First-principles data

Mn2O3 (space group Ia-3) was studied in GGA-PBEsol, where its largest atomic spin magnetic moment equals 3.276 μ_B. When Mn2O3 (Pbca) is measured, the ordered moment is 4.2 μB (for Mn, 2 K, neutron powder diffraction).

Ta2CN (space group Imm2) was studied in PET-MAD-S 1.6 (machine-learned potential), where its ΔE_mix vs. P-6m2 TaC and P-6m2 TaN equals -86.11 meV per atom.

A neutral vacant P site (VP) in ordered In0.75Ga0.25P0.25Sb0.75 (space group Amm2) (32-atom cell, μi = μi(pure element)) was studied in r²SCAN, where its energy of formation equals 2.51 eV.

The (100) face of KLaPdO3 (space group C2/m) (19.6 Å slab) was studied in revPBE, where its EA equals 2.41 eV.

Within r²SCAN, the (100) surface of W5Mo2 (space group Fmmm) (6.3 Å film) (remark: doubtful: the cells may differ in a second way, such as a distortion that only some of them made, so their differences needn't come from the stated change) is found to have a D(E) averaged from about 0.2 eV below to about 0.2 eV above EF of 0.731 states/eV per atom.

Zr2AlSb (space group Pmn2_1) was studied in GGA-PBEsol, where its lattice parameter a equals 4.077 Å, its unit-cell parameter b equals 7.244 Å, its length of lattice vector c equals 5.596 Å, its D_calc equals 6.656 g/cm^3, its average distance from each atom to its closest neighbor equals 2.775 Å and its avg. distance from Sb to its 9 NNs equals 2.895 Å.

Within GGA-PBEsol, W2Co3Ir (space group R-3m) is found to have a D_calc of 16.25 g/cm^3, an average distance from each atom to its closest neighbor of 2.480 Å, a lattice parameter a of 4.660 Å, a length of lattice vector c of 12.01 Å, an avg. distance from Co to its 6 NNs of 2.357 Å and an avg. distance from Ir to its 6 NNs of 2.412 Å.

The (100) face of TiNbO4 (space group Cmmm) (13.4 Å slab) was studied in PET-OMat-S (machine-learned potential), where its surface formation energy equals 0.50 J/m^2.

Ge incorporated on the Ga sublattice (GeGa) (site 2 of 3) in ordered Ga1.5Al0.5O3 (space group R3) (16.7% Ge doping) was studied in r2SCANh, where its calculated largest energy gap near the Fermi level equals 2.882 eV, its calculated occupied-unoccupied gap equals 0.370 eV, its total spin moment ms of the cell equals 1 μ_B and its largest atomic spin magnetic moment equals 0.212 μ_B. Experimentally, Ga1.5Al0.5O3 (alloy, monoclinic beta, C2/m) has a band gap of 5.15 eV (film, XPS energy loss onset).

The (100) face of WP2 (space group C2/m) (11.1 Å slab) was studied in GGA-PBEsol, where its D(E) averaged from about 0.2 eV below to about 0.2 eV above EF equals 0.432 states/eV per atom.

Within SCAN, a neutral interstitial H atom (H_i) in diamond-cubic Ge (54-atom cell, μi = μi(pure element)) (remark: doubtful: it includes the strain energy of another functional's geometry) is found to have an energy of formation of 1.48 eV.

Si3CO8 (space group C2) was studied in GGA-PBEsol, where its formation enthalpy equals -2.35 eV atom⁻¹.